When Rb2MgCdF6 (Fm-3m) (+0.75% biaxial strain in the (001) plane) is calculated with r²SCAN, the density is 4.597 g cm⁻³, the mean nearest-neighbor separation is 2.222 Å, the shortest F–X distance (X in the first shell) is 1.990 Å, the distance from fluorine to the furthest atom in its first coordination sphere is 2.243 Å and the (001) out-of-plane strain is -0.463 %.
When cubic intermetallic PdMn7 (Fm-3m, #225) is calculated with r²SCAN (remark: doubtful), the density is 6.784 g cm⁻³, the mean nearest-neighbor separation is 2.770 Å, the lattice parameter a is 7.834 Å and the Mn-site bond length averaged over the 12 nearest neighbours is 2.770 Å.
We ran r²SCAN on VW2NbC4 (Cmmm) and found that its density is 11.35 g cm⁻³, its mean nearest-neighbor separation is 2.145 Å, its lattice parameter a is 6.144 Å, its lattice parameter b is 8.674 Å, its c is 3.072 Å and its W-site bond length averaged over the 6 nearest neighbours is 2.172 Å.
When In3Ga3Sb4As2 (P3m1) is calculated with r²SCAN, the density is 5.516 g cm⁻³, the mean nearest-neighbor separation is 2.659 Å, the lattice parameter a is 4.368 Å, the c is 21.69 Å and the Sb-site bond length averaged over the 4 nearest neighbours is 2.713 Å.
We ran GGA-PBEsol on WPtHg (P4/nmm) and found that its density is 18.76 g cm⁻³, its mean nearest-neighbor separation is 2.734 Å, its lattice parameter a is 2.795 Å, its c is 13.14 Å and its Hg-site bond length averaged over the 12 nearest neighbours is 3.058 Å.
When hexagonal lanthanum nickel silicide La2Ni3Si (P-6m2, #187) is calculated with r²SCAN, the density is 6.753 g cm⁻³, the mean nearest-neighbor separation is 2.601 Å, the lattice parameter a is 4.068 Å, the c is 8.269 Å and the Si-site bond length averaged over the 3 nearest neighbours is 2.349 Å.
When tetragonal strontium lead selenide Sr3PbSe4 (P4/mmm, #123) is calculated with r²SCAN, the density is 5.340 g cm⁻³, the mean nearest-neighbor separation is 3.115 Å, the lattice parameter a is 4.418 Å, the c is 12.52 Å and the Se-site bond length averaged over the 6 nearest neighbours is 3.126 Å.
We ran r²SCAN on rhombohedral hafnium aluminum carbide Hf2AlC (R-3m, #166) and found that its density is 9.949 g cm⁻³, its mean nearest-neighbor separation is 2.446 Å, its lattice parameter a is 3.264 Å, its c is 21.49 Å and its Hf-site bond length averaged over the 3 nearest neighbours is 2.261 Å. Experimentally, Hf2AlC (P63/mmc) has a density of 9.94 g/cm³ (theoretical density from lattice parameters).
When IrRu3 (Pm-3m) is calculated with r²SCAN, the density is 15.02 g cm⁻³, the mean nearest-neighbor separation is 2.686 Å, the lattice parameter a is 3.798 Å and the Ru-site bond length averaged over the 12 nearest neighbours is 2.686 Å.
When cubic calcium scandium oxide Ca2Sc6O (Fm-3m, #225) is calculated with r²SCAN, the density is 2.757 g cm⁻³, the mean nearest-neighbor separation is 2.517 Å, the lattice parameter a is 9.588 Å and the Ca-site bond length averaged over the 12 nearest neighbours is 3.392 Å.
When cubic tantalum iridium silicide TaIrSi (F-43m, #216) (biaxially strained by -2.25% in the (001) plane) is calculated with r²SCAN, the density is 13.08 g cm⁻³, the mean nearest-neighbor separation is 2.549 Å, the shortest Ta–X distance (X in the first shell) is 2.549 Å, the distance from tantalum to the furthest atom in its first coordination sphere is 2.549 Å and the (001) out-of-plane strain is 2.691 %.
When LiBTiO4 (I-4) is calculated with r²SCAN, the density is 2.860 g cm⁻³, the mean nearest-neighbor separation is 1.605 Å, the lattice parameter a is 4.583 Å, the c is 7.166 Å and the Li-site bond length averaged over the 4 nearest neighbours is 2.019 Å.
When hexagonal indium gallium antimonide InGa2Sb3 (P6_3mc, #186) is calculated with r²SCAN, the density is 5.534 g cm⁻³, the mean nearest-neighbor separation is 2.690 Å, the lattice parameter a is 4.420 Å, the c is 21.97 Å and the Sb-site bond length averaged over the 4 nearest neighbours is 2.722 Å.
When rhombohedral intermetallic SrLiCu2 (R-3m, #166) is calculated with r²SCAN, the density is 4.338 g cm⁻³, the mean nearest-neighbor separation is 2.639 Å, the lattice parameter a is 4.293 Å, the c is 15.95 Å and the Li-site bond length averaged over the 6 nearest neighbours is 2.507 Å.
We ran GGA-PBEsol on antiperovskite Ni3InN and found that its density is 9.091 g cm⁻³, its mean nearest-neighbor separation is 2.068 Å, its lattice parameter a is 3.819 Å and its Ni-site bond length averaged over the 2 nearest neighbours is 1.909 Å. When it is measured, a = 3.845 Å (powder diffraction).
We ran r²SCAN on cubic intermetallic Ti3Zn (Pm-3n, #223) and found that its density is 5.436 g cm⁻³, its mean nearest-neighbor separation is 2.592 Å, its lattice parameter a is 5.035 Å and its Zn-site bond length averaged over the 12 nearest neighbours is 2.815 Å.